Simulation summary

## NbO2Cl (P21/m)
r2SCAN+rVV10 results
calculated difference between the minimum direct gap and the fundamental band gap of the freestanding monolayer: 0.42 eV
IP of the freestanding monolayer: 8.44 eV
ΔE_vac across an isolated layer: 0.00 eV
calculated ΔEg (free-standing 1L − bulk): 0.07 eV
areal magnetization of an isolated monolayer: 0 μB per nm²

## Mg3Nb2O8 (R-3m)
PBE results
average volume per atom: 12 Å^3/atom

## BaRh4As12 (Im-3)
r2SCAN results
mass density: 7.49 g cm⁻³
cohesive energy: 4.00 eV per atom
N(EF): 0.445 per eV per atom

## RbLaEuF6 (P-6)
r2SCAN results
mass density: 5.74 g cm⁻³
energy relative to competing phases: 3 meV/atom
cohesive energy: 5.38 eV per atom

## (SCl2)(POCl3) (P21/m)
r2SCAN+D4 results
E_form: -0.9 eV per atom

## LaPtSb (P63mc)
HSE06 results
mass density: 10.01 g cm⁻³

## Gd2HfO4Te (P4/mmm)
PBE results
average volume per atom: 16 Å^3/atom

## LaRhBi (Pnma)
r2SCAN results
average volume per atom: 25 Å^3/atom

## ZrBH (Cmcm)
PBE results
net magnetization: 0.0 Bohr magnetons per atom

## Li3AlP2 (Ibam)
derived from G0W0 with the Wannier-Mott model (from r2SCAN) results
calculated distance of the optical gap E_opt from 3.9 eV: 1.33 eV

## MnCrSe2 (C2/m)
r2SCAN results
site magnetic moment (max.): 4.35 Bohr magnetons
volume magnetization μ0M: 0.00 T
E(lowest non-FM order) − E(FM): -112 meV per magnetic atom

## NaSbSe2 (P21/c)
r2SCAN results
clamped-ion permittivity ε∞ computed with the r2SCAN functional: 8.73

## ScCrC2 (P63/mmc), no spin
r2SCAN results
mass density: 4.91 g cm⁻³
cohesive energy: 6.05 eV per atom
N(EF): 0.432 per eV per atom

## Cs2PbBr2Cl4 (I4/mmm)
HSE06 results
calculated energy gap: 1.8 eV

## Bi2Te3 (R-3m)
PBE results
average volume per atom: 37 Å^3/atom
experiment: volume 33.87 Å³/atom (diffraction)

## YCu2C2 (I4/mmm)
r2SCAN results
average volume per atom: 14 Å^3/atom

## NaAg2MnCl6 (C2/m)
r2SCAN+U+rVV10 results
calculated energy gap: 0.0 eV

## K3NbO2S2 (Fmm2)
HSEsol results
average volume per atom: 27 Å^3/atom

## Cs2CaMgF6 (Fm-3m)
r2SCAN results
mass density: 4.52 g cm⁻³
energy relative to competing phases: 9 meV/atom
cohesive energy: 4.66 eV per atom

## MgPtSi (Imm2)
r2SCAN results
average volume per atom: 16 Å^3/atom

## K3OCl (Cmcm)
r2SCAN results
net magnetization: 0.0 Bohr magnetons per atom

## MnNb2TeS3 (Pc)
r2SCAN+rVV10 results
mass density: 5.65 g cm⁻³
energy relative to competing phases: 59 meV/atom
cohesive energy: 5.18 eV per atom

## YScSe3 (Pnma)
r2SCAN+rVV10 results
E_form: -2.0 eV per atom

## CoICl (Cc)
r2SCAN results
mass density: 3.71 g cm⁻³
cohesive energy: 3.06 eV per atom

## Lu2Sc7Cl11 (Amm2)
r2SCAN results
mass density: 3.21 g cm⁻³
energy relative to competing phases: 60 meV/atom
cohesive energy: 4.37 eV per atom
N(EF): 0.23 per eV per atom

## Na2NiTcO4 (P2/c)
r2SCAN+U results
average volume per atom: 11 Å^3/atom

## CsNaPbO3 (C2/c)
r2SCAN+rVV10 results
net magnetization: 0.0 Bohr magnetons per atom

## TaMnCo4Al2 (R-3m)
r2SCAN results
mass density: 8.92 g cm⁻³
cohesive energy: 5.10 eV per atom
N(EF): 0.294 per eV per atom

## Rb2MnI6 (Fm-3m)
PBE results
calculated energy gap: 0.3 eV

## alpha-HgI2 (P42/nmc)
r2SCAN+rVV10 results
net magnetization: 0.0 Bohr magnetons per atom

## PoSe2 (C2/m)
r2SCAN+D4 results
exfoliation energy per unit area: 17.5 meV/Å^2

## Ta4MnNi (I422), no spin
r2SCAN results
average volume per atom: 16 Å^3/atom